Q: What does GGA-PBEsol give for KAlSbH [R3m] (-2% biaxial strain in the (0001) plane)?
A: The static dielectric constant is 9.9.

In the lab, unstrained AlNbO4 (C2/m) shows a static permittivity of 12 (ceramic, microwave frequency).
Q: What does GGA-PBEsol give for monoclinic aluminum niobate [C2/m] (under uniaxial strain of -1.5% in the [010] direction)?
A: The static dielectric constant is 12.3.

Task: estimate the SOGGA11 result for ordered Zn₀.₅Cd₀.₅Te [Pmn2₁].
Answer: static dielectric constant 9.3

When unstrained GeO2 (P42/mnm) is measured, the static permittivity is 14.5 (single crystal, in the basal plane, infrared reflectance).
Task: estimate the r2SCAN+D3(BJ) result for argutite (germanium dioxide) (+4.5% shear deformation between [001] and [110]).
Answer: static dielectric constant 12.8

Q: What does r2SCAN meta-GGA give for KBrF6 [R-3]?
A: The static dielectric constant is 8.0.

Q: What does GGA-PBEsol give for Al₆AsN₅ [P31m]?
A: The static dielectric constant is 11.5.

Task: estimate the r2SCAN meta-GGA result for ordered BaSe₀.₂₅S₀.₅Te₀.₂₅ [Pmmm] (+1.5% strain along [001], no Poisson relaxation).
Answer: static dielectric constant 17.3

Task: estimate the GGA-PBEsol result for Cs₂LaLuS₄ [P-3m1].
Answer: static dielectric constant 13.2

Q: What does r2SCAN meta-GGA give for Zn₃PI₃ [Pm] (-3.6% strain along [100], no Poisson relaxation)?
A: The static dielectric constant is 8.8.

Task: estimate the GGA-PBEsol result for Ca₃Ga₂O₆ [I4/mmm] (9 GPa).
Answer: static dielectric constant 31.3

Q: What does r2SCAN meta-GGA give for ordered Ga₀.₂₅Al₀.₇₅Sb₀.₂₅As₀.₇₅ [Pmm2] (remark: doubtful)?
A: The static dielectric constant is 11.5.

Task: estimate the r2SCAN meta-GGA result for ordered In₀.₅Al₀.₅P [P-4m2].
Answer: static dielectric constant 10.9

Task: estimate the r2SCAN meta-GGA result for Sr₂TeH₂ [I4/mmm].
Answer: static dielectric constant 12.3

Q: What does GGA-PBEsol give for RbInO2 [R3m]?
A: The static dielectric constant is 10.9.

Task: estimate the r2SCAN+D3(BJ) result for K₂AuAgS₂ [C2/m].
Answer: static dielectric constant 9.6

Q: What does r2SCAN meta-GGA give for ordered Sr₀.₅Ca₀.₅SO₄ [R-3]?
A: The static dielectric constant is 9.0.

Q: What does r2SCAN+D3(BJ) give for LiYTeSe [R3m]?
A: The static dielectric constant is 18.0.

Experiment gives BiSbO4 (C2/c) a static permittivity of 20.1 (powder, dielectric measurement at 1 MHz).
Q: What does GGA-PBEsol give for bismuth antimonate [P1]?
A: The static dielectric constant is 26.0.

Q: What does GGA-PBEsol give for Cs₂Mg₃SiAs₄ [C222] (remark: doubtful)?
A: The static dielectric constant is 13.4.

Q: What does r2SCAN meta-GGA give for ordered Ba₁.₅Sr₁.₅BPO₃ [P-6m2]?
A: The static dielectric constant is 13.5.

Task: estimate the GGA-PBEsol result for CaTl₂Br₄ [C2/m].
Answer: static dielectric constant 12.8

Q: What does r2SCAN meta-GGA give for ordered Ba₀.₇₅Ca₀.₂₅Te [Cmmm] (biaxially strained by +2% in the (001) plane)?
A: The static dielectric constant is 13.7.

Experimentally, Ti0.5Si0.5O2 (alloy) has a static permittivity of 23 (sol-gel film calcined at 600 C, 0.5 kHz to 13 MHz, approximate).
Task: estimate the GGA-PBEsol result for titanium orthosilicate [Pnc2].
Answer: static dielectric constant 26.0

Q: What does GGA-PBEsol give for BeZnS₂ [P3m1]?
A: The static dielectric constant is 8.1.

Q: What does GGA-PBEsol give for CsTlO₂ [R3m] (remark: doubtful)?
A: The static dielectric constant is 15.7.

Task: estimate the GGA-PBEsol result for Ba₂MgSe₂I₂ [I4/mmm].
Answer: static dielectric constant 15.1

Q: What does GGA-PBEsol give for calcium thiosilicate [Ama2]?
A: The static dielectric constant is 12.1.

Task: estimate the GGA-PBEsol result for ordered Sc₀.₃₇₅In₀.₃₇₅Ga₀.₂₅N [P2/m].
Answer: static dielectric constant 71.6

Task: estimate the r2SCAN+D4 result for Be2ZnCdSe4 [I-4].
Answer: static dielectric constant 9.0

Q: What does GGA-PBEsol give for ordered SrTa₀.₅Nb₀.₅F₇ [Pm]?
A: The static dielectric constant is 9.8.

Q: What does GGA-PBEsol give for TaPO₅ [P4/nmm] (in the TaSbO₅ lattice)?
A: The static dielectric constant is 33.6.

Q: What does GGA-PBEsol give for LT-zirconium molybdate (biaxially strained by +1.6% in the (001) plane)?
A: The static dielectric constant is 12.5.